First-principles data

Task: estimate the SCAN result for monoclinic ordered Ta1.5Nb1.5CN2 [Pm].
Answer: DOS within ~0.4 eV of EF 0.225 states/eV per atom

Task: estimate the PBEsol result for a neutral Al vacancy (site 1 of 3) in TaNbAl6 [Cmmm] (32-atom cell).
Answer: DOS within ~0.4 eV of EF 0.298 states/eV per atom

Q: What does LDA give for a freestanding sheet of ordered Sn0.5Ge0.5Te1.25Se0.75?
A: The DOS within ~0.4 eV of EF is 0.495 states/eV per atom.

Task: estimate the rev-vdW-DF2 result for trigonal ordered PtS0.6Se1.4 [P3m1].
Answer: DOS within ~0.4 eV of EF 0.278 states/eV per atom

Q: What does LDA give for a Sb-for-Ge substitution in trigonal GeSi3C3Sn [P3m1] (1 out of 4)?
A: The DOS within ~0.4 eV of EF is 0.174 states/eV per atom.

Task: estimate the LDA+SOC result for trigonal Ge2Ti2Te5 [P-3m1].
Answer: DOS within ~0.4 eV of EF 0.675 states/eV per atom

Q: What does r²SCAN give for a Zn-for-Mg substitution in tetragonal MgAu2 [I4/mmm] (11.1% Zn substitution)?
A: The DOS within ~0.4 eV of EF is 0.285 states/eV per atom.

Task: estimate the r²SCAN result for Ga substituting for Si in SnGeSi [P-3m1] (1 in 8).
Answer: DOS within ~0.4 eV of EF 0.122 states/eV per atom

Q: What does r²SCAN give for cubic MoV4Ta [F-43m]?
A: The DOS within ~0.4 eV of EF is 0.572 states/eV per atom.

Q: What does r²SCAN give for orthorhombic ZnAg6Si [Pmm2]?
A: The DOS within ~0.4 eV of EF is 0.256 states/eV per atom.

Q: What does r²SCAN give for a Si-for-Ge substitution (site 5 of 7) in trigonal Ge7C [P3m1] (1 out of 28)?
A: The DOS within ~0.4 eV of EF is 0.107 states/eV per atom.

Task: estimate the rSCAN result for a neutral H interstitial in orthorhombic ordered Hf0.5Ti0.5Si [Pmc2_1] (calculated in a cell of 32 atoms).
Answer: DOS within ~0.4 eV of EF 0.314 states/eV per atom

Task: estimate the WC result for Nb2SiC [P4/mmm].
Answer: DOS within ~0.4 eV of EF 0.522 states/eV per atom

Task: estimate the SCAN result for a neutral Ga vacancy (4-fold site) in GaAlNAs [P3m1] (32-atom cell).
Answer: DOS within ~0.4 eV of EF 0.129 states/eV per atom

Task: estimate the r²SCAN result for Li [Fm-3m].
Answer: DOS within ~0.4 eV of EF 0.449 states/eV per atom, direction-averaged ωp 6.976 eV and direction-averaged ρλ 9.362 10⁻¹⁶ Ω m²
Measurements on Li (Im-3m) find a plasma energy of 6.4 eV (Drude fit to optical data).

Task: estimate the PBEsol result for a freestanding sheet of WNbS4.
Answer: DOS within ~0.4 eV of EF 0.435 states/eV per atom

Task: estimate the LDA result for monoclinic ordered Zr0.5Hf0.5Br2.5Cl0.5 [Cm].
Answer: DOS within ~0.4 eV of EF 0.325 states/eV per atom

Q: What does PBEsol give for hexagonal NbTiCN [P-6m2]?
A: The DOS within ~0.4 eV of EF is 0.485 states/eV per atom, the Hill-averaged shear modulus GH is 86.65 GPa, the Young's modulus (Voigt–Reuss–Hill average) is 232.4 GPa, the elastic stiffness constant C11 is 318.2 GPa, the elastic stiffness constant C12 is 257.2 GPa and the elastic stiffness constant C13 is 107.1 GPa.
Experiment gives NbTiCN (alloy, Fm-3m) a Young's modulus of 460 GPa (sound velocity).

Q: What does PBE+D3(BJ) give for C15 Zn2Mg [Fd-3m]?
A: The DOS within ~0.4 eV of EF is 0.258 states/eV per atom.

Q: What does LAK give for TaTi3Si4 [Pmmm]?
A: The DOS within ~0.4 eV of EF is 0.519 states/eV per atom.

Q: What does PBEsol give for a neutral O vacancy defect (site 1 of 2) in tetragonal MoTiSr2O6 [I4/m] (calculated in a cell of 30 atoms)?
A: The DOS within ~0.4 eV of EF is 0.391 states/eV per atom.

Task: estimate the r2SCAN+SOC result for orthorhombic ordered Ta0.5Nb0.5N [Imm2].
Answer: DOS within ~0.4 eV of EF 0.062 states/eV per atom

Task: estimate the LDA result for a neutral Sn vacancy defect (next to 3 Ca and 6 Cd) in trigonal SnCdCa [P31m] (calculated in a cell of 27 atoms).
Answer: DOS within ~0.4 eV of EF 0.267 states/eV per atom

Q: What does r²SCAN give for hexagonal Tl [P6_3/mmc] (at a (0001) biaxial strain of -1%)?
A: The DOS within ~0.4 eV of EF is 0.435 states/eV per atom.